DFT results

PBEsol+D3 run on Mg6S5Se (P3m1) finished: hole eff. mass (directional harmonic avg.) = 0.713 m0
LDA run on ordered PbHf0.5Zr0.5O3 (P4/mmm), lattice fixed to that of Pb2HfTiO6 (remark: doubtful) finished: hole eff. mass (directional harmonic avg.) = 0.429 m0
r²SCAN run on ordered Mg0.25Zn0.75S0.25Se0.75 (Pm), ε_biax = -2% in the (001) plane finished: hole eff. mass (directional harmonic avg.) = 0.375 m0, strain energy per atom = 4.440 meV per atom, average in-plane stress (tensile positive) = -1.558 GPa
PBEsol run on ordered Hf0.25Zr0.25Ti0.5O2 (P422), -4.5% axial strain in the [110] direction (remark: doubtful) finished: hole eff. mass (directional harmonic avg.) = 3.685 m0
RPBE run on NaSbSeTe, sheet, +2.4% uniaxial strain along a shortest lattice vector, other dimensions held finished: hole eff. mass (directional harmonic avg.) = 0.297 m0, strain energy per atom = 2.788 meV per atom, σ2D (uniaxial, tensile positive) = 1.482 N/m
PBE run on ordered In0.5Ga0.5BN2 (P-42m) finished: hole eff. mass (directional harmonic avg.) = 0.477 m0, Voigt–Reuss–Hill shear modulus = 131.2 GPa, polycrystalline Young's modulus (Hill) = 328.7 GPa, elastic tensor component C11 = 333.1 GPa, elastic tensor component C12 = 153.3 GPa
PBEsol run on CsRbGe2Cl6 (Pm), +1.6% uniaxial strain along [100], other dimensions held (remark: doubtful) finished: hole eff. mass (directional harmonic avg.) = 2.286 m0
LDA run on Zr2PbBaO6 (Pmm2), +1.5% axial strain in the [001] direction (remark: doubtful) finished: hole eff. mass (directional harmonic avg.) = 1.784 m0
PBE run on GeSi2N4 (Pm) finished: hole eff. mass (directional harmonic avg.) = 1.204 m0
PBE run on ordered Sn0.25Si0.75C (P-43m), ε_biax = -1% in the (111) plane finished: hole eff. mass (directional harmonic avg.) = 0.609 m0, strain energy per atom = 3.709 meV per atom, average in-plane stress (tensile positive) = -4.972 GPa
LDA run on CuAgNaF4 (Pc) (remark: doubtful) finished: hole eff. mass (directional harmonic avg.) = 5.023 m0
PBE run on ordered Cs1.5Rb0.5PtCl6 (P-4m2), sheared by +4.5% between the [001] and [100] axes (remark: doubtful) finished: hole eff. mass (directional harmonic avg.) = 3.644 m0
TPSS run on ordered In0.5Ga0.5N (R-3m) (remark: doubtful) finished: hole eff. mass (directional harmonic avg.) = 0.609 m0
PBEsol run on CuBiO2 (Immm), -1.5% biaxial strain in the (010) plane finished: hole eff. mass (directional harmonic avg.) = 1.280 m0, strain energy per atom = 4.721 meV per atom, average in-plane stress (tensile positive) = -2.893 GPa
TPSS run on double perovskite RuLa2LiO6 finished: hole eff. mass (directional harmonic avg.) = 2.294 m0, largest atomic spin magnetic moment = 1.929 μ_B; vs experiment: ordered moment = 2.2 μB (for Ru, give or take 0.2, by neutron diffraction)
PBE run on ordered Sc0.4In0.4Al0.2N (C2/m), -0.75% axial strain in the [010] direction (remark: doubtful) finished: hole eff. mass (directional harmonic avg.) = 0.624 m0
GLLB-SC run on Al4PAs3 (Cm), -0.75% biaxial strain in the (001) plane finished: hole eff. mass (directional harmonic avg.) = 0.387 m0
LDA run on 3R-MoSSe (R3m) finished: hole eff. mass (directional harmonic avg.) = 0.762 m0
PBEsol run on CrNaO2 (C2/m) finished: hole eff. mass (directional harmonic avg.) = 2.327 m0, largest atomic spin magnetic moment = 2.309 μ_B
vdW-DF-C09 run on ZrSi3O8 (C2/m) finished: hole eff. mass (directional harmonic avg.) = 1.613 m0
rev-vdW-DF2 run on GeSc4Te7 (P-3m1) finished: hole eff. mass (directional harmonic avg.) = 0.349 m0
PBE run on Al2Ga4P3As3 (Cm), +2% axial strain in the [010] direction finished: hole eff. mass (directional harmonic avg.) = 0.196 m0, strain energy per atom = 3.032 meV per atom, uniaxial stress (tension positive) = 2.232 GPa
LDA run on ZrCl4 (P2/c), +1.5% shear strain between [010] and [001] (remark: doubtful) finished: hole eff. mass (directional harmonic avg.) = 1.367 m0
GFN1-xTB (tight binding) run on ordered Zr0.25Ti0.75O2 (P2/m), ε_biax = -1.5% in the (100) plane finished: hole eff. mass (directional harmonic avg.) = 1.041 m0, strain energy per atom = 3.291 meV per atom, average in-plane stress (tensile positive) = -3.530 GPa
PBE run on BaSrZr2O6 (Cmcm) (remark: doubtful) finished: hole eff. mass (directional harmonic avg.) = 2.131 m0
PBE run on Mg2GeSiO6 (R3) finished: hole eff. mass (directional harmonic avg.) = 2.210 m0
PBEsol run on Mg3Zn2O5 (R-3m), at 4 GPa finished: hole eff. mass (directional harmonic avg.) = 1.157 m0
r²SCAN run on Cd3Be3S5Se (P3m1), +2% uniaxial strain along [0001], other dimensions held finished: hole eff. mass (directional harmonic avg.) = 0.601 m0, strain energy per atom = 3.629 meV per atom, uniaxial stress (tension positive) = 3.112 GPa
PBE+D3 run on ordered CuGa0.5Al0.5O2 (P2/m), pressure: 10 GPa (remark: doubtful) finished: hole eff. mass (directional harmonic avg.) = 1.014 m0
PBE run on ordered PbHf0.5Ti0.5O3 (Pmm2), +1.6% biaxial strain parallel to (001), zero out-of-plane strain (remark: doubtful) finished: hole eff. mass (directional harmonic avg.) = 0.605 m0
r²SCAN run on hexagonal BN, +2.4% biaxial strain parallel to (0001), zero out-of-plane strain (remark: doubtful) finished: hole eff. mass (directional harmonic avg.) = 1.013 m0
PBEsol run on Ga2InP3 (I-4m2), -3.6% axial strain in the [100] direction finished: hole eff. mass (directional harmonic avg.) = 0.190 m0, strain energy per atom = 10.95 meV per atom, uniaxial stress (tension positive) = -4.547 GPa